Formula & Space group & Case & measured & Method & Remark & Result \\
\hline
Cu11Y6O24 & P-1 & - & - & r2SCAN+U & without scattering by spins & lattice thermal conductivity along a at 300 K by the Boltzmann equation in r2SCAN+U 12.34 W/(m K); lattice thermal conductivity along b at 300 K by the Boltzmann equation in r2SCAN+U 11.03 W/(m K); lattice thermal conductivity along c at 300 K by the Boltzmann equation in r2SCAN+U 11.62 W/(m K); lattice thermal conductivity in its best direction at 300 K by the Boltzmann equation in r2SCAN+U 13.46 W/(m K); mean lattice thermal conductivity with one isotope of each element at 300 K by the Boltzmann equation in r2SCAN+U 11.71 W/(m K) \\
MoWMg2N4 & P-6m2 & - & - & r2SCAN meta-GGA & - & magnetic moment 0.00 μB/atom \\
CdTa2C & P6_3/mmc & - & - & r2SCAN, intrinsic part, bands filled at 300 K & - & spin Hall conductivity in r2SCAN -948 ħ/e S/cm; spin Hall conductivity in r2SCAN with the spin along its own flow 16 ħ/e S/cm \\
TaZn2 & Fd-3m & spin-orbit: if heavy & - & the Boltzmann equation for a metal (on r2SCAN's electron-phonon coupling, with PBEsol's spin-orbit correction) & - & phonon-limited resistivity at 300 K in r2SCAN, with any correction for spin-orbit coupling 19.81 μΩ cm; phonon-limited resistivity at 300 K along the best direction in r2SCAN, with any correction for spin-orbit coupling 19.81 μΩ cm; ratio of the highest to the lowest resistivity by direction in r2SCAN, with any correction for spin-orbit coupling 1.00; mean free path of electrons at 300 K in r2SCAN, with any correction for spin-orbit coupling 7.7 nm; Drude lifetime of the electrons at 300 K 14.7 fs; resistivity at 300 K of a square wire 8 nm wide in r2SCAN, with any correction for spin-orbit coupling 35.9 μΩ cm \\
NaBiTi2O6 & R3 & - & NaBiTi2O6 (alloy, R3c): band gap = 3.26 eV (diffuse reflectance) & r2SCANh & - & theoretical band gap 3.90 eV \\
Ni3LiB2 & P6_222 & - & - & r2SCAN meta-GGA & - & phonon-limited resistivity at 300 K along the best direction in r2SCAN 11.77 μΩ cm; ratio of the highest to the lowest resistivity by direction in r2SCAN 2.80; phonon-limited resistivity at 77 K by Ziman's formula in r2SCAN 2.09 μΩ cm; rise of the phonon-limited resistivity with temperature at 300 K 0.426 % per K; Drude lifetime of the electrons at 300 K in r2SCAN 32.2 fs; plasma energy in r2SCAN 2.72 eV \\
ZrNb6 & R-3 & (10-11) surface & - & r2SCAN meta-GGA & - & surface energy 2.20 J/m2 \\
BaGe2P2 & P42mc & - & - & r2SCAN+rVV10 & - & shear modulus 36 GPa; Young's modulus 89 GPa \\
LiScTe2O6 & R3 & - & - & r2SCAN+D4 & - & magnetic moment 0.00 μB/atom \\
BaLaOF3 & P4/nmm & - & - & r2SCAN, quasi-harmonic to first order & - & mean linear thermal expansion at 300 K by r2SCAN 15.9 10⁻⁶/K; mean linear thermal expansion from 300 to 1000 K by r2SCAN 16.9 10⁻⁶/K; mean Grüneisen parameter at 300 K by r2SCAN 1.91; thermal pressure coefficient at 300 K by r2SCAN 4.00 MPa/K \\
Sc17CO6N10 & C2/m & - & - & r2SCAN meta-GGA & - & formation energy -2.55 eV/atom \\
Ti2BiTlO6 (11-20) surface & R3m & - & - & r2SCAN meta-GGA & - & surface energy 0.40 J/m2 \\
AlTlMgGeAs4 & I-4 & - & - & r2SCAN+rVV10 & - & formation energy -0.30 eV/atom \\
CdMg4S5 & Cmc2_1 & - & - & r2SCAN meta-GGA & - & volume 23.2 Å³/atom \\
ScBiO4 & I-4m2 & - & - & an independent-particle absorption spectrum (r2SCAN, shifted to HSE06's gap) & - & theoretical height of the onset of absorption above the band gap 0.46 eV \\
SnTmO & R-3m & - & - & a learned potential, on a structure that the potential relaxed and DFT didn't & - & volume by a learned potential, on a structure that it relaxed and DFT didn't 19.52 Å³ per atom; formation energy by a learned potential, on a structure that it relaxed and DFT didn't -2.240 eV per atom; energy above rivals by a learned potential, on a structure that it relaxed and DFT didn't 167 meV per atom \\
MgK4S3 (132) surface & C2/m & - & - & r2SCAN meta-GGA & - & surface energy 0.28 J/m2 \\
Be16BC7 & P4/mmm & - & - & r2SCAN meta-GGA & - & shear modulus 224 GPa; Young's modulus 489 GPa \\
PtIr & R-3m & - & - & the Boltzmann equation for a metal (on r2SCAN's electron-phonon coupling, with PBEsol's spin-orbit correction) & - & mean free path of electrons at 300 K in r2SCAN, with any correction for spin-orbit coupling 4.8 nm; phonon-limited resistivity at 300 K in r2SCAN, with any correction for spin-orbit coupling 12.75 μΩ cm; resistivity at 300 K of a square wire 8 nm wide in r2SCAN, with any correction for spin-orbit coupling 16.0 μΩ cm; Drude lifetime of the electrons at 300 K in r2SCAN, with any correction for spin-orbit coupling 7.9 fs; ratio of the highest to the lowest resistivity by direction 1.52; phonon-limited resistivity at 300 K along the best direction 11.30 μΩ cm \\
VScO4 & P2/c & wavelength: 193 & - & HSE06 with independent particles & - & absorption coefficient at 193 nm on HSE06's bands 76.97 per μm; electronic permittivity by independent particles on HSE06's bands 5.42; Abbe number on HSE06's bands 17.7 \\
Cu3Li3SeS2 & Cmcm & - & - & r2SCAN+rVV10 & - & magnetic moment 0.00 μB/atom \\
SrTiO3 & R3c & - & SrTiO3 (Pm-3m): formation enthalpy = -398.9 kcal/mol & r2SCAN meta-GGA & - & formation energy -3.45 eV/atom \\
RuNb2B2 & P4/mnc & - & - & HSE06 hybrid DFT & - & formation energy -0.78 eV/atom \\
In3GaTeSe3 & R3m & - & - & HSE06 hybrid DFT & - & theoretical band gap 1.22 eV \\